## orthorhombic SnSi2O6 [No. 21]
PBEsol results
cell volume per atom: 16.3 Å³/atom

## wurtzite cadmium sulfide [No. 186]
PBE results
remark: doubtful
low-frequency dielectric constant: 10.0
experiment: static permittivity = 8.9 (300 K)

## monoclinic Y2Sc3AlN6 [No. 12], at 5 GPa
PBE results
computed energy gap: 0.19 eV

## monoclinic Zr3CN2 [No. 12], C2/m order with 44% unlike pairs
PET-OMAD-S (machine-learned potential) results
E_form: -1.68 eV atom⁻¹

## tetragonal ScLuO3 [No. 140]
vdW-DF-cx results
E_form: -3.20 eV atom⁻¹

## matlockite-type BaFCl [No. 129]
PBE results
computed energy gap: 5.44 eV

## orthorhombic InAl5Sb6 [No. 25]
PET-MAD-S 1.6 (machine-learned potential) results
E_form: -0.26 eV atom⁻¹

## tetragonal Li3CuO3 [No. 136], -1.5% biaxial strain in the (001) plane
PET-OMat-S+D3(BJ) (machine-learned potential) results
cell volume per atom: 9.3 Å³/atom

## rhombohedral ScInGa2O6 [No. 146], +2.4% biaxial strain in the (0001) plane, other dimensions held
PBEsol results
mean distance to the closest neighbouring atom: 1.999 Å
min. Sc–1NN distance: 2.107 Å
maximum first-shell bond length around scandium: 2.185 Å

## tetragonal ZnLa4HgSe8 [No. 82], +2% biaxial strain in the (001) plane, other dimensions held
PBE results
directionally averaged hole effective mass (harmonic mean): 0.841 m0
strain energy per atom: 7.094 meV per atom
avg. in-plane stress (+ = tension): 1.784 GPa

## cubic lead titanate (PbTiO3) [No. 221]
revPBE results
directionally averaged hole effective mass (harmonic mean): 0.417 m0

## orthorhombic FeCo3 [No. 65], -1.2% biaxial strain in the (001) plane
PBEsol results
computed energy gap: 0.00 eV

## tetragonal bismuth dioxide (BiO2) [No. 136], started as Imma
r2SCAN+rVV10 results
cell volume per atom: 15.3 Å³/atom
experiment: BiO2 (P21/m): volume = 23.80 Å³/atom (298 K, diffraction)

## trigonal GaAl2PAs2 [No. 156]
optB88-vdW results
computed E_g^dir: 1.083 eV

## In3GaP4 [I-42m]
vdW-DF-cx results
DOS near E_F (about ±0.2 eV): 0.374 states/eV per atom

## monoclinic Ta2VMn [No. 10], -2% biaxial strain in the (001) plane
vdW-DF-cx results
DOS near E_F (about ±0.2 eV): 0.949 states/eV per atom
Fermi velocity averaged over the Fermi surface: 3.792 10⁵ m/s
avg. in-plane stress (+ = tension): -5.664 GPa

## monoclinic PtPdF8 [No. 5], +1% uniaxial strain along [100]
PBEsol results
remark: doubtful
directionally averaged hole effective mass (harmonic mean): 3.323 m0

## rhombohedral CeC3O6H3 [No. 160]
HSE06+D3(BJ) results
magnetization M: 0.08 μ_B/atom

## rock-salt ScN [Fm-3m], +2.4% biaxial strain in the (001) plane
revPBE results
cell volume per atom: 12.0 Å³/atom
experiment: unstrained ScN (Fm-3m): volume = 10.94 Å³/atom (diffraction)

## Cd3ZnS3Se [Imm2]
LDA results
remark: doubtful: it includes the strain energy of another functional's geometry
E_form: -0.68 eV atom⁻¹

## cubic titanium aluminide (TiAl) [No. 221], on the lattice of TiCu
vdW-DF-cx results
DOS near E_F (about ±0.2 eV): 0.979 states/eV per atom
Fermi velocity averaged over the Fermi surface: 2.989 10⁵ m/s

## rhombohedral GaAlP2 [No. 160]
PBE results
cell volume per atom: 20.9 Å³/atom

## monoclinic Hf4ZrO10 [No. 12]
SevenNet-l3i5 (machine-learned potential) results
remark: without LO-TO splitting
top zone-centre optical mode: 637 cm^-1

## CoNiSi4 [C2/m], +2% biaxial strain in the (001) plane
SevenNet-l3i5 (machine-learned potential) results
cell volume per atom: 13.1 Å³/atom